Formula, Space group, Functional, Remark, Volume [Å³/atom], observed
α-CuN3, -, DFT-PBE, -, 19.7, -
Rh2TiSn, "I4/mmm, tetragonal", vdW-DF3-opt2, -, 15.5, -
GdB6, "Pm-3m, cubic", PBE+D3, -, 9.7, volume 9.93 Å³/atom (diffraction)
NdB6, Pm-3m, SCAN, -, 10.0, volume 10.05 Å³/atom (diffraction)
Ba2TbNbO6, "I4/m, tetragonal", RPBE, -, 15.9, volume 15.19 Å³/atom (diffraction)
1T-CrTe2, P-3m1, LAK, -, 29.1, -
A15 V3Ir, "Pm-3n, cubic", "PET-OMat (a learned potential that was trained on PBE), at its own relaxed structure and not DFT's", -, 13.7, volume 13.70 Å³/atom (diffraction)
LaPdBi, "F-43m, cubic", SCAN, -, 27.2, -
La10OSe14, "I41/acd, tetragonal", PBE0, -, 26.8, "volume 26.70 Å³/atom (293 K, diffraction)"
RbBa2P5O15, "Pc, monoclinic", LAK, -, 15.1, "volume 14.94 Å³/atom (173 K, diffraction)"
chalcopyrite CuAlS2, "I-42d, tetragonal", DFT-PBE, -, 18.8, volume 18.57 Å³/atom (diffraction)
ThOTe, "P4/nmm, tetragonal", DFT-HSE06, it relaxed far from the starting structure, 24.4, "volume 21.27 Å³/atom (100 K, diffraction)"
LaCuOS, "P4/nmm, tetragonal", revPBE, -, 17.5, volume 17.00 Å³/atom (diffraction)
C15 ZrV2, "Fd-3m, cubic", MS2, -, 16.4, volume 17.09 Å³/atom (diffraction)
Ga4SnS7, "Pc, monoclinic", MS2, -, 23.5, "volume 22.91 Å³/atom (293 K, diffraction)"
spinel Na2MoO4, -, DFT-PBE, -, 14.0, "volume 13.50 Å³/atom (298 K, diffraction)"
columbite CoNb2O6, -, DFT-HSE06, -, 11.3, volume 11.32 Å³/atom (diffraction)
rock-salt AgF, "Fm-3m, cubic", optB88-vdW, -, 15.3, volume 14.89 Å³/atom (diffraction)
UO2, Fm-3m, r2SCAN+U, -, 13.8, volume 13.63 Å³/atom (diffraction)
α-CoI2, "P-3m1, trigonal", revPBE, it relaxed far from the starting structure, 45.0, -
CdI2-type MgI2, -, DFT-HSE06, -, 38.3, "volume 34.18 Å³/atom (150 K, diffraction)"
rhombohedral SbI3, "R-3, rhombohedral", vdW-DF2, -, 47.0, volume 42.20 Å³/atom (diffraction)
defect stannite HgIn2Te4, -, PBE0, -, 35.8, HgIn2Te4 (I-4): volume 33.81 Å³/atom (diffraction)
Na2Ti3O7, P21/m, B3LYP, -, 12.3, volume 12.16 Å³/atom (diffraction)